First-principles data

* orthorhombic titanium iron hydride TiFeH2 [Pmma]: GGA-PBE density 5.631 g/cm^3, average nearest-neighbour interatomic distance 1.769 Å, cell parameter a 4.298 Å, b-axis length 3.339 Å, unit-cell parameter c 4.345 Å, shortest Fe nearest-neighbor distance 1.672 Å; vs measured: TiFeH2 (phase not stated): density 5.47 g/cm³
* trigonal As2O6Sr [P-31m]: GGA-PBEsol density 4.894 g/cm^3, average nearest-neighbour interatomic distance 1.927 Å, cell parameter a 4.902 Å, unit-cell parameter c 5.437 Å, mean bond length between the Sr site and its 6 nearest neighbours 2.510 Å; vs measured: a = 4.85, c = 5.41 Å (PbSb2O6 type)
* YAl3O6 [C2/m]: GGA-PBE density 3.780 g/cm^3, average nearest-neighbour interatomic distance 1.845 Å, cell parameter a 10.78 Å, b-axis length 3.287 Å, unit-cell parameter c 6.934 Å, conventional unit cell angle β 108.1 deg
* monoclinic ordered Ti0.75Hf0.25O2 [Pm]: r²SCAN density 3.550 g/cm^3, average nearest-neighbour interatomic distance 1.860 Å, cell parameter a 6.051 Å, b-axis length 3.807 Å, unit-cell parameter c 9.142 Å, conventional unit cell angle β 90.80 deg
* rhombohedral ordered In0.5Al0.5Sb [R3m]: GGA-PBE density 4.822 g/cm^3, average nearest-neighbour interatomic distance 2.737 Å, cell parameter a 4.542 Å, unit-cell parameter c 22.28 Å, mean bond length between the In site and its 4 nearest neighbours 2.834 Å
* HfSiO4 [F-43m]: GGA-PBEsol density 3.259 g/cm^3, average nearest-neighbour interatomic distance 1.677 Å, cell parameter a 8.200 Å, mean bond length between the Hf site and its 4 nearest neighbours 1.923 Å; vs measured: HfSiO4 (phase not stated): density 6.97 g/cm³
* rhombohedral AlClCuN [R3m]: PBE+D3(BJ) density 3.719 g/cm^3, average nearest-neighbour interatomic distance 2.012 Å, cell parameter a 3.407 Å, unit-cell parameter c 18.65 Å, mean bond length between the Cu site and its 3 nearest neighbours 1.968 Å
* rhombohedral CCrP [R-3m]: rev-vdW-DF2 density 4.830 g/cm^3, average nearest-neighbour interatomic distance 2.062 Å, cell parameter a 2.632 Å, unit-cell parameter c 32.66 Å, mean bond length between the P site and its 3 nearest neighbours 2.302 Å
* C15 Al2Lu: GGA-PBE density 6.536 g/cm^3, average nearest-neighbour interatomic distance 2.897 Å, cell parameter a 7.749 Å, mean bond length between the Lu site and its 16 nearest neighbours 3.248 Å; vs measured: density 6.552 g/cm³ (X-ray density), a = 7.742 Å (powder XRD)
* tetragonal CPTi4 [I-4m2]: GGA-PBEsol density 4.237 g/cm^3, average nearest-neighbour interatomic distance 2.146 Å, cell parameter a 4.490 Å, unit-cell parameter c 9.117 Å, mean bond length between the P site and its 6 nearest neighbours 2.279 Å
* tetragonal cerium cobalt silicide CeCoSi [P4/nmm]: GGA-PBEsol density 7.230 g/cm^3, average nearest-neighbour interatomic distance 2.519 Å, cell parameter a 3.951 Å, unit-cell parameter c 6.685 Å, mean bond length between the Co site and its 4 nearest neighbours 2.308 Å; vs measured: a = 4.036, c = 6.935 Å (PbFCl type, single crystal)
* TiMoSSe3 [P3m1]: PBE+D3(BJ) density 5.816 g/cm^3, average nearest-neighbour interatomic distance 2.497 Å, cell parameter a 3.316 Å, unit-cell parameter c 12.38 Å, mean bond length between the Ti site and its 6 nearest neighbours 2.528 Å
* tetragonal scandium cadmium sulfide Sc2CdS4 [I-42d]: GGA-PBE density 3.680 g/cm^3, average nearest-neighbour interatomic distance 2.566 Å, cell parameter a 8.871 Å, unit-cell parameter c 7.582 Å, mean bond length between the Sc site and its 6 nearest neighbours 2.624 Å
* Ag2In2Bi [Cm]: GGA-PBEsol density 9.680 g/cm^3, average nearest-neighbour interatomic distance 2.980 Å, b-axis length 4.576 Å, unit-cell parameter c 6.844 Å, conventional unit cell angle β 133.5 deg, mean bond length between the Bi site and its 12 nearest neighbours 3.201 Å
* Zr2MoWSi8 [C222]: GGA-PBE density 6.286 g/cm^3, average nearest-neighbour interatomic distance 2.560 Å, cell parameter a 8.609 Å, b-axis length 8.689 Å, unit-cell parameter c 4.852 Å, mean bond length between the Zr site and its 14 nearest neighbours 2.908 Å
* monoclinic AgCo2Al3 intermetallic [P2/m]: r²SCAN density 6.484 g/cm^3, average nearest-neighbour interatomic distance 2.454 Å, cell parameter a 4.271 Å, b-axis length 2.835 Å, unit-cell parameter c 6.513 Å, conventional unit cell angle β 95.02 deg
* tetragonal lanthanum bismuth aluminum oxide LaBiAl2O6 [I-42m]: GGA-PBEsol density 7.700 g/cm^3, average nearest-neighbour interatomic distance 2.016 Å, cell parameter a 5.312 Å, unit-cell parameter c 7.611 Å, mean bond length between the Bi site and its 4 nearest neighbours 2.452 Å
* orthorhombic C3HfSi2 [Imm2]: GGA-PBE density 6.132 g/cm^3, average nearest-neighbour interatomic distance 1.838 Å, cell parameter a 2.854 Å, b-axis length 3.140 Å, unit-cell parameter c 16.36 Å, mean bond length between the Hf site and its 2 nearest neighbours 2.138 Å
* monoclinic N4O4Ta3V [Cm]: r²SCAN density 7.601 g/cm^3, average nearest-neighbour interatomic distance 1.893 Å, cell parameter a 12.85 Å, b-axis length 3.856 Å, unit-cell parameter c 6.591 Å, conventional unit cell angle β 107.2 deg
* W: GGA-PBE density 18.86 g/cm^3, average nearest-neighbour interatomic distance 2.760 Å, cell parameter a 3.187 Å, mean bond length between the W site and its 8 nearest neighbours 2.760 Å; vs measured: density 19.26 g/cm³ (polycrystal, drawn wire, annealed at 1525-2500 C), a = 3.165 Å (bcc, 298 K)
* monoclinic lanthanum vanadium oxide La2V2O9 [C2/m]: GGA-PBEsol density 5.122 g/cm^3, average nearest-neighbour interatomic distance 1.911 Å, cell parameter a 14.98 Å, b-axis length 3.710 Å, unit-cell parameter c 6.402 Å, conventional unit cell angle β 107.4 deg
* cubic lead strontium iridium oxide Pb2SrIrO6 [Fm-3m]: GGA-PBEsol density 8.763 g/cm^3, average nearest-neighbour interatomic distance 2.157 Å, cell parameter a 8.429 Å, mean bond length between the Pb site and its 12 nearest neighbours 2.988 Å
* cubic AuAl intermetallic [Fd-3m]: GGA-PBEsol density 11.07 g/cm^3, average nearest-neighbour interatomic distance 2.794 Å, cell parameter a 6.453 Å, mean bond length between the Au site and its 8 nearest neighbours 2.794 Å; vs measured: AuAl (monoclinic B31, P21/m): density 10.7 g/cm³
* tetragonal barium indium oxide Ba3In2O6 [I4/mmm], -0.8% equibiaxial strain in (100): GGA-PBEsol density 6.475 g/cm^3, average nearest-neighbour interatomic distance 2.245 Å, d_max from Ba to its first coordination shell 2.770 Å, out-of-plane strain ε_⊥ for the (100) orientation 0.892 %